First-principles data

At the PET-MAD-S 1.6 (machine-learned potential) level, Li2TaNbO6 (space group R3) (at 3 GPa) shows a volume of 10.7 Å³ per atom.
At the MACE-MPA-0 (machine-learned potential) level, LaTaO₄ (lanthanum orthotantalate) (space group P2/c) shows a volume of 14.1 Å³ per atom. As measured, LaTaO4 (Cmc21) has a volume of 13.70 Å³/atom (diffraction).
At the PBE level, Ge₄S₂SeTe (space group I4̄m2) (at 8 GPa) shows a volume of 20.3 Å³ per atom.
At the PBEsol level, Si₃C₂Ge (space group C222₁) shows a volume of 13.4 Å³ per atom.
At the GFN1-xTB (tight binding) level, 14H-carborundum (at 2.5 GPa) shows a volume of 11.2 Å³ per atom. In experiments on SiC (P3m1) at ambient pressure, the volume is 10.35 Å³/atom (diffraction).
According to MACE-MPA-0+D3(BJ) (machine-learned potential), Mo4S3Se5 (space group P3m1) (+0.8% biaxial strain in the (0001) plane) has a volume of 19.5 Å³ per atom.
According to PBE, Zr₇C₃N₄ (space group C2/m) has a volume of 12.5 Å³ per atom.
According to PBEsol, ZrNbN₂ (space group P6̄m2) has a volume of 11.1 Å³ per atom.
At the EAM (force field) level, MoTi (space group Cmmm) (-1.6% uniaxial strain along [010]) (remark: doubtful: it relaxed to a cell whose proportions differ from the given one's by over 8%) shows a volume of 16.4 Å³ per atom.
At the PBEsol level, NaAsTe₂ (space group P4/mbm) shows a volume of 26.2 Å³ per atom.
According to PET-OMAD-S+D3(BJ) (machine-learned potential), PbSi₅C₆ (space group Cm) has a volume of 11.3 Å³ per atom.
According to r²SCAN, diamond cubic Si (space group Fd-3m) has a volume of 20.1 Å³ per atom. In the lab, Si (Fd-3m) shows a volume of 20.02 Å³/atom (300 K, diffraction).
At the PBE level, IrPt4Al7 (space group P2/m) (at 16 GPa) shows a volume of 15.8 Å³ per atom.
According to MACE-MPA-0 (machine-learned potential), Pd2Ni2GeSi3 (space group Pm) (-0.5% biaxial strain in the (001) plane) has a volume of 13.7 Å³ per atom.
According to GFN1-xTB (tight binding), Ga3AlPAs3 (space group Cm) has a volume of 23.0 Å³ per atom.
At the r²SCAN level, TaSiC₂ (space group P6₃mc) shows a volume of 12.3 Å³ per atom.
According to SevenNet-0 (machine-learned potential), MnFePtNi5 (space group Immm) has a volume of 11.9 Å³ per atom.
At the GFN1-xTB (tight binding) level, Ga4P2AsSb (space group Pmm2) shows a volume of 24.3 Å³ per atom.
At the PBE level, SrHgPI (space group Pmm2) shows a volume of 35.6 Å³ per atom.
At the MS2 level, Ni2In3 (space group P-3m1) shows a volume of 17.3 Å³ per atom. Experimentally, it has a volume of 17.65 Å³/atom (diffraction).
According to MACE-MPA-0 (machine-learned potential), Ta₃HfSi₃Ge (space group Pm) has a volume of 15.9 Å³ per atom.
At the PET-OMat-S (machine-learned potential) level, Fe₄ScLa (space group F4̄3m) (+3% uniaxial strain along [001]) shows a volume of 16.2 Å³ per atom.
At the SevenNet-l3i5 (machine-learned potential) level, WSnYbO₆ (space group P4mm) shows a volume of 13.8 Å³ per atom.
According to LDA, rutile titanium(IV) oxide (+1% uniaxial strain along [001]) has a volume of 10.1 Å³ per atom. Experimentally, unstrained TiO2 (P42/mnm) has a volume of 10.41 Å³/atom (diffraction).
At the PBE level, HgSiO3 (space group C2/m) shows a volume of 12.2 Å³ per atom.
According to PET-MAD-S 1.6+D3(BJ) (machine-learned potential), hexagonal diamond (carbon) (at 2 GPa) has a volume of 5.6 Å³ per atom. In the lab, C (P63/mmc) at ambient pressure shows a volume of 5.56 Å³/atom (diffraction).
At the SevenNet-0 (machine-learned potential) level, Ir2Co3Ni (space group C2/m) (+1.2% uniaxial strain along [001]) shows a volume of 12.2 Å³ per atom.
According to r²SCAN, AlIn₇Sb₇As (space group Pm) has a volume of 33.6 Å³ per atom.
At the rev-vdW-DF2 level, ZrBaO₂ (space group R3m) (-1% uniaxial strain along [0001]) shows a volume of 20.6 Å³ per atom.
According to MACE-MPA-0 (machine-learned potential), HgCuAgI₄ (space group P222) has a volume of 38.0 Å³ per atom.
According to PET-MAD-S 1.6 (machine-learned potential), HgMgS₂ (space group P4̄m2) (-3.6% biaxial strain in the (001) plane) has a volume of 23.8 Å³ per atom.
At the PBEsol level, Al₃Ag (space group P6̄m2) shows a volume of 16.3 Å³ per atom.